DFT results

ZrAgS2 (R3m) by LDA (remark: without LO-TO splitting) → highest optical phonon frequency at Γ 336 cm-1
Sn2Ge3Si3 (Cm) by PET-MAD-S 1.6 (machine-learned potential) (remark: without LO-TO splitting) → highest optical phonon frequency at Γ 449 cm-1
B4N3P (Pmm2) by PBE+D3(BJ) (remark: without LO-TO splitting) → highest optical phonon frequency at Γ 1535 cm-1
alpha-CsCl, biaxially strained by -0.5% in the (111) plane by PBEsol (remark: without LO-TO splitting) → highest optical phonon frequency at Γ 97 cm-1 [lab value: CsCl (Pm-3m): highest zone-centre phonon = 101 cm⁻¹ (film, far-infrared transmission)]